Calculated properties

MEAM (force field) gives PtNi3 (C2/m) (-1% strain applied along the [010] axis) a mean atomic volume of 12.1 Å3/atom.
When unstrained SiP2O7 (P21/c) is measured, the volume is 11.01 Å³/atom (diffraction). PET-OMAD-S (machine-learned potential) gives SiP2O7 (silicon diphosphate) (P63/m) (biaxial ε∥ = -1%, (0001) plane) a mean atomic volume of 11.6 Å3/atom.
SevenNet-0 (machine-learned potential) gives BaCdSn2 (Amm2) (remark: doubtful: it relaxed to a cell whose proportions differ from the given one's by over 8%) a mean atomic volume of 35.5 Å3/atom.
When unstrained PtSb (P63/mmc) is measured, the volume is 20.20 Å³/atom (diffraction). GGA-PBE predicts that stumpflite (PtSb) (biaxial ε∥ = +1%, (11-20) plane) has a mean atomic volume of 21.6 Å3/atom.
Measurements on SrTl (Pm-3m) find a volume of 32.58 Å³/atom (diffraction). PW91 predicts that SrTl (Pm-3m) has a mean atomic volume of 34.4 Å3/atom.
GGA-PBE predicts that MgCd2ZnS4 (Pmmm) (at a pressure of 3 GPa) has a mean atomic volume of 18.5 Å3/atom.
r²SCAN gives ScGaGeSiO7 (P1) a mean atomic volume of 11.3 Å3/atom.
In the lab, unstrained MnPt (P4/mmm) shows a volume of 13.79 Å³/atom (diffraction). GGA-PBEsol predicts that MnPt (platinum manganese) (P4/mmm) (biaxial ε∥ = +3%, (001) plane) (remark: doubtful: the run may have ended in a false, metastable or unconverged electronic or spin state) has a mean atomic volume of 14.3 Å3/atom.
PET-OMat-S (machine-learned potential) gives LiMnOS (R3m) (at a pressure of 8 GPa) a mean atomic volume of 11.7 Å3/atom.
PBE+D3(BJ) gives CdSnSeTe (Pmm2) a mean atomic volume of 28.2 Å3/atom.
GGA-PBEsol gives CdSnGe2O7 (C2) (+1% uniaxial strain along [100]) a mean atomic volume of 13.0 Å3/atom.
PET-MAD-S 1.6 (machine-learned potential) predicts that LaHO2 (P21/m) (biaxial ε∥ = -1.5%, (001) plane) has a mean atomic volume of 13.2 Å3/atom.
GGA-PBE gives TiMo2NiGe8 (Pm) (biaxial ε∥ = -3%, (010) plane) a mean atomic volume of 15.7 Å3/atom.
MACE-MPA-0 (machine-learned potential) gives Ba2NbPbO6 (P4/mmm) a mean atomic volume of 16.2 Å3/atom.
GGA-PBEsol gives Li8MnO6 (R-3) (at a pressure of 2.5 GPa) a mean atomic volume of 7.8 Å3/atom.
When FeNi (P4/mmm) is measured, the volume is 11.49 Å³/atom (diffraction). SCAN predicts that L10 FeNi has a mean atomic volume of 11.0 Å3/atom.
In experiments on HfRh3 (Pm-3m), the volume is 14.96 Å³/atom (diffraction). r2SCAN+SOC gives HfRh3 (Pm-3m) a mean atomic volume of 15.0 Å3/atom.
GGA-PBEsol predicts that Fe3PtNi8 (Pmmm) (biaxial ε∥ = +1.5%, (100) plane) has a mean atomic volume of 11.2 Å3/atom.
GGA-PBEsol gives WMo2N3 (Cmc21) (at 7.5 GPa) a mean atomic volume of 9.6 Å3/atom.
MACE-MPA-0 (machine-learned potential) predicts that InAl3PAs3 (R3m) has a mean atomic volume of 24.0 Å3/atom.
GGA-PBEsol gives Zn2SnGeN4 (Pc) (+2% strain applied along the [100] axis) a mean atomic volume of 12.5 Å3/atom.
SevenNet-l3i5 (machine-learned potential) predicts that GeSiO4 (P321) has a mean atomic volume of 17.2 Å3/atom.
GGA-PBE gives HfZr3Mo2N6 (P-3m1) a mean atomic volume of 11.6 Å3/atom.
GGA-PBE gives Y3Co9Ni4B2 (P6/mmm) a mean atomic volume of 12.8 Å3/atom.
GGA-PBE predicts that Cr3SiO8 (Pmmm) (+2.4% strain applied along the [001] axis) has a mean atomic volume of 9.4 Å3/atom.
GGA-PBEsol gives Tl3ZnCl5 (I4/mcm) a mean atomic volume of 26.9 Å3/atom.
GGA-PBE predicts that Pb2TiTaO6 (P4/mmm) (-0.5% strain applied along the [100] axis) has a mean atomic volume of 13.2 Å3/atom.
GGA-PBEsol gives zinc-blende SiGe (F-43m) (biaxial ε∥ = +3.6%, (110) plane) a mean atomic volume of 22.5 Å3/atom.
GGA-PBEsol gives Sb2Se (Cmce) (at a pressure of 6 GPa) a mean atomic volume of 23.7 Å3/atom.
PET-OMat-S (machine-learned potential) predicts that Hg3Se2Te (P-3m1) has a mean atomic volume of 26.0 Å3/atom.
GGA-PBEsol gives In2AlN2As (Pm) (biaxial ε∥ = +0.8%, (010) plane) a mean atomic volume of 17.1 Å3/atom.
GGA-PBE predicts that ZnCu2 (I4/mmm) has a mean atomic volume of 12.6 Å3/atom.